First-principles data

ThOF [F-43m, no. 216]
functional: r²SCAN+rVV10
ΔE<sub>f</sub>: -3.7 eV atom⁻¹

Li3AuH [Pm-3m]
functional: r²SCAN
net magnetic moment μ: 0.0 μ_B/atom

Li2PtAl [F-43m]
functional: GGA-PBEsol
smallest principal value of the phonon-limited resistivity tensor at 300 K: 7.14 μΩ-cm
resistivity anisotropy ρ<sub>max</sub>/ρ<sub>min</sub>: 1.00
phonon-limited electrical resistivity at 77 K from the Ziman formula: 1.03 μΩ-cm
phonon-limited temperature coefficient of resistivity α (300 K): 0.39 % per K
Drude relaxation time at 300 K: 12.5 fs
ħω_p (PBEsol): 7.40 eV

Li<sub>2</sub>In [Cmcm, no. 63]
functional: r²SCAN
ω<sub>max</sub>(Γ) without LO-TO splitting: 354 cm^-1
minimum optical vibrational frequency: 53 cm^-1
RMS phonon frequency: 239 cm^-1

HoO(IO3) [Pca21]
functional: r²SCAN, of the electrons alone, at long wavelengths
birefringence magnitude: 0.122
real part of the refractive index: 2.083

Tl<sub>2</sub>CaF<sub>4</sub> [Pbca, no. 61]
functional: HSE
computed bandgap: 4.8 eV

NaHF<sub>2</sub> [Pnnm, no. 58]
functional: HSE
mean atomic volume: 11 Å³/atom
measured: NaHF2 (R-3m): volume 11.98 Å³/atom (diffraction)

Na<sub>5</sub>Co<sub>2</sub>Al<sub>3</sub>O<sub>10</sub> [C2/m, no. 12]
functional: DD-r²SCANH
lowest direct band-to-band transition energy minus band gap in DD-r2SCANH: 0.00 eV

Ba<sub>5</sub>Sb<sub>2</sub>Te<sub>5</sub>F<sub>6</sub> [Pm, no. 6]
functional: HSE06 with spin-orbit coupling
CBM spin splitting (HSE06): 1 meV

LiHfNSe [Pmmn, no. 59]
functional: r²SCAN, of the electrons alone
real part of the refractive index: 2.583
birefringence magnitude: 0.438

Tl<sub>3</sub>AsS<sub>3</sub> [R3m, no. 160]
functional: r²SCAN with spin-orbit coupling
overall single-axis fraction of the CBM spin texture (r2SCAN): 50 %
valley splitting at the valence band maximum (r2SCAN): 0.000 meV

2H-MoS2 [P63/mmc]
functional: r²SCAN+rVV10
remark: without LO-TO splitting
highest-frequency Γ mode without LO–TO splitting: 475 cm^-1
measured: highest zone-centre phonon 470 cm⁻¹ (300 K, infrared reflectivity)